Computed values

intermetallic RhCo (R-3m) by PET-OMat-S (machine-learned potential) (remark: not the ground state) → mean atomic volume 12.7 A^3/atom
AgAl (P-6m2), -0.8% biaxial strain in the (0001) plane by PET-OMat-S (machine-learned potential) → mean atomic volume 16.7 A^3/atom [lab value: unstrained AgAl (R-3m): volume 17.18 Å³/atom (diffraction)]
RbGeBr2I (P4/mmm) by DFT (PBE) → mean atomic volume 37.1 A^3/atom
intermetallic NiCu4 (C2/m), ε_biax = -0.5% in the (100) plane by PET-MAD-S 1.6 (machine-learned potential) → E_strained − E_unstrained 0.453 meV per atom, direction-averaged in-plane stress σ_ip (positive for tension) -1.265 GPa